With PBEsol, we obtain for NaCdP (P63/mmc) a formation enthalpy of -0.3 eV/atom.

Calculations on NaMgBi (#216) with PET-OMAD-S+D3(BJ) (machine-learned potential) yield a mean atomic volume of 28 A^3/atom.

Calculations on Ge3Bi2SeTe5 (#160) with r²SCAN+rVV10 yield a near-Fermi-level density of states (DOS, window half-width ≈ 0.4 eV) of 0.259 states/eV per atom.

With r²SCAN+D3(BJ)-ATM+SOC, we obtain for CaRhN (P4/mmm) a mean atomic volume of 16 A^3/atom.

Calculations on HfTi2Fe (#71) with HSE06 yield a near-Fermi-level density of states (DOS, window half-width ≈ 0.2 eV) of 0.578 states/eV per atom and a mean Fermi speed of 3.104 10⁵ m/s.

With B1WC, we obtain for InBiS (#12) a theoretical Eg of 1.2 eV.

Calculations on Y2In2GaN5 (#166) (at the lattice parameters of Sc2In2GaN5) with DD-PBE0+SOC yield a theoretical smallest valence-to-conduction band gap at the same k-point of 2.787 eV.

Calculations on ScRhGe (#189) with LDA (remark: doubtful: it includes the strain energy of another functional's geometry) yield a formation enthalpy of -1.0 eV/atom.

With LDA, we obtain for Ru4PtNi (#65) a near-Fermi-level density of states (DOS, window half-width ≈ 0.2 eV) of 0.972 states/eV per atom.

With r2SCAN, we obtain for In6NP4As (#146) (+1% equibiaxial strain in (0001)) a mean atomic volume of 24 A^3/atom.

Calculations on SrHfPd2Al (I-4m2) with PBEsol yield a mean atomic volume of 21 A^3/atom.

With OFR2, we obtain for MgHg4Se2Te3 (#160) a mean atomic volume of 32 A^3/atom.

With PET-OMat-S (machine-learned potential), we obtain for Pb5C3Ge2 (#119) a frequency of the lowest Γ-point optical mode (negative values denote imaginary frequencies) of 34.77 cm-1.

As measured, ScS (Fm-3m) has a resistivity of 20 μΩ cm (300 K). As measured, ScS (rocksalt, Fm-3m) has an electron–phonon coupling constant of 0.61 (ceramic, by McMillan's formula, specific heat with McMillan formula). With r2SCAN, we obtain for ScS (P-6m2) (remark: doubtful) a phonon-limited in-plane resistivity ρab at room temperature of 75.01 micro-ohm cm, a phonon-limited electrical resistivity ρc at room temperature of 105.5 micro-ohm cm, an electron-phonon coupling strength λ of 1.017 and a mean free path le of conduction electrons at room temperature of 1.448 nm.

With r²SCAN+rVV10, we obtain for CaTlSeBr (#160) (remark: without LO-TO splitting) a highest Γ-point phonon frequency of 220 cm-1.

Calculations on ZrVS3Se (#156) with SCAN+rVV10 yield a near-Fermi-level density of states (DOS, window half-width ≈ 0.2 eV) of 0.206 states/eV per atom, a near-EF spin polarization of 86.65 % and a largest on-site spin moment of 1.396 μB.

With AM05, we obtain for Ti6Mo2Cu3Ni (#107) (remark: doubtful: it includes the strain energy of another functional's geometry) a formation enthalpy of -0.1 eV/atom.

With r2SCAN, we obtain for HfZr2TaN4 (#156) a near-Fermi-level density of states (DOS, window half-width ≈ 0.2 eV) of 0.343 states/eV per atom.

Calculations on Ti4O5 (#87) with PBEsol yield a near-Fermi-level density of states (DOS, window half-width ≈ 0.2 eV) of 0.450 states/eV per atom.

Calculations on InAlPSb (#160) with r2SCAN yield a formation enthalpy of -0.3 eV/atom.

Calculations on ZrPd3Au2 (#65) (-1% equibiaxial strain in (001)) with r2SCAN yield a frequency of the lowest Γ-point optical mode (negative values denote imaginary frequencies) of 81.16 cm-1.

Measurements on unstrained Ag (Fm-3m) find a volume of 17.06 Å³/atom (diffraction). Calculations on Ag (Fm-3m) (+2% uniaxial strain along [110]) with PET-MAD-S 1.6 (machine-learned potential) yield a mean atomic volume of 18 A^3/atom.

With PBEsol+SOC, we obtain for Pd4CuGaP (#123) a near-Fermi-level density of states (DOS, window half-width ≈ 0.2 eV) of 0.443 states/eV per atom.

With LDA, we obtain for diplatinum silicide (Pt2Si) (#225) a near-Fermi-level density of states (DOS, window half-width ≈ 0.2 eV) of 0.561 states/eV per atom and a mean Fermi speed of 5.062 10⁵ m/s.